Calculated properties

CuIn5 [#140]
functional: GAM
remark: doubtful: it includes the strain energy of another functional's geometry
ΔE_f: 0.14 eV atom⁻¹

LiNbO3-type magnesium metatitanate(11-20) surface, thickness t = 7.6 Å
functional: vdW-DF3-opt1
remark: doubtful: it includes the strain energy of another functional's geometry
surface energy σ: 1.65 J m-2

Zr8In2C3N3 [#164], neutral nitrogen vacancy (site 2 of 2), vs. pure elements, 48 atoms/cell
functional: r2SCAN+SOC
remark: doubtful: it includes the strain energy of another functional's geometry
formation energy E_f: 4.30 eV

MnSnSe4 [#10], 2D form, 3L
functional: r²SCAN
electronic density of states near the Fermi level (within about 0.2 eV): 0.170 states/eV per atom
spin polarization near the Fermi level: 39.37 %
largest on-site spin moment: 3.412 Bohr magnetons

Rb4In2S5 [#2], substitutional nitrogen impurity at the sulfur site (site 3 of 5), x_N = 5%
functional: r2SCAN+rVV10
net μ_spin per cell: 1 Bohr magnetons
largest on-site spin moment: 0.779 Bohr magnetons

NbSn2Se3S3 [#8]
functional: HISS
electronic density of states near the Fermi level (within about 0.4 eV): 0.145 states/eV per atom

InGa2Sb3 [C2], Al substituting for In, 1 in 6
functional: PET-OMat-S (machine-learned potential)
remark: doubtful
substitution energy: 0.18 eV

C15 Laves phase TaV2, substitutional antimony impurity at the tantalum site, 1/8 substitution
functional: r²SCAN
a-axis lattice constant: 7.109 Å
mean distance between the dopant and its 16 nearest neighbours: 3.010 Å
volume change per atom: 0.303 %

SrPd2InSi(100) surface [#129], thickness t = 4.3 Å
functional: GGA-PBEsol
calculated bandgap energy: 0.00 eV

CoAu2CuSn4 [#156]
functional: PET-OMat-S (machine-learned potential)
bulk modulus K: 83 GPa

Rb3KNa2Li2Te4 [#42]
functional: HSE
crystal density: 3.451 g cm⁻³
nearest-neighbor distance averaged over all atoms: 3.243 Å
a-axis lattice constant: 10.12 Å
lattice parameter b: 10.12 Å
length of lattice vector c: 16.27 Å
average distance between K and its 9 nearest neighbours: 3.716 Å

beta-V2O5 [P21/m], Li substituting for V (4-fold site), 1 in 8
functional: r2SCAN0
calculated gap between the highest occupied and lowest unoccupied levels: 1.411 eV
net μ_spin per cell: 4 Bohr magnetons
largest on-site spin moment: 1.542 Bohr magnetons

K2Al2SeS3 [#1]
functional: GGA-PBEsol
strong-absorption onset (α = 10 μm⁻¹): 4.188 eV
reflectance (589 nm): 14.06 %
589 nm refractive index: 2.200
extinction coefficient κ (λ = 589 nm): 0.000
193 nm refractive index: 2.484
extinction coefficient κ (λ = 193 nm): 1.696

SnGeO3 [P21/c], sheet, 2 layers
functional: vdW-DF3-opt2
harmonic mean of the directional hole effective masses: 1.120 m_0

Ti5Te4 [#87]
functional: r²SCAN
average volume per atom: 21.7 Å³ per atom
measured: volume = 21.65 Å³/atom (diffraction)

Sn2Si5C2Ge5 [#1], neutral germanium on the tin site (next to 4 Ge), vs. pure elements, 28 atoms/cell
functional: r²SCAN
formation energy E_f: -0.63 eV

Ag2PbBr4(110) surface [#12], thickness t = 8.5 Å
functional: r²SCAN
calculated bandgap energy: 3.14 eV

PrRu2Ge2 [#139], neutral praseodymium vacancy, vs. pure elements, 25 atoms/cell
functional: r²SCAN
remark: doubtful: it includes the strain energy of another functional's geometry
formation energy E_f: 4.96 eV

TaMo [I4/mmm], Zr substituting for Ta (8-fold site), 1 in 16
functional: r2SCAN+SOC
electronic density of states near the Fermi level (within about 0.4 eV): 0.685 states/eV per atom

Nb5W4Al(101) surface [#123], thickness t = 6.4 Å
functional: GGA-PBEsol
workfunction: 3.99 eV

Mg2AuIn [#123], substitutional calcium impurity at the magnesium site, 1/16 substitution
functional: MS-B86bl
electronic density of states near the Fermi level (within about 0.4 eV): 0.344 states/eV per atom

antifluorite magnesium germanide [#225], substitutional silver impurity at the magnesium site, 1/16 substitution
functional: PBEsol+D3(BJ)
remark: doubtful: the moment doesn't fit the electron count, so bands are partly filled on this k-mesh
net μ_spin per cell: 0.778 Bohr magnetons
largest on-site spin moment: 0.054 Bohr magnetons

Sr2ZnAl3 [#8]
functional: GGA-PBEsol
lowest optical phonon frequency at Γ (imaginary shown as negative): 88.92 1/cm

Nb4W3 [R-3m], Ta substituting for Nb (next to 5 Nb and 3 W), 1 in 16
functional: r²SCAN
electronic density of states near the Fermi level (within about 0.4 eV): 0.834 states/eV per atom